Computed values

With rigid-ion Morse (force field), we obtain for tausonite (SrTiO3) (-3.6% equibiaxial strain in (110)) a mean atomic volume of 11.5 Å³ per atom. Experimentally, unstrained SrTiO3 (Pm-3m) has a volume of 11.91 Å³/atom (diffraction).
Calculations on Hf3SnO8 (space group I212121, #24) with PBEsol yield a mean atomic volume of 13.8 Å³ per atom.
With MACE-MPA-0 (machine-learned potential), we obtain for Ca2MgOsO6 (space group Fm-3m) a mean atomic volume of 12.1 Å³ per atom.
Calculations on ZrSi3C2Ge2 (space group P3m1, #156) with PET-MAD-S 1.6 (machine-learned potential) yield a mean atomic volume of 15.0 Å³ per atom.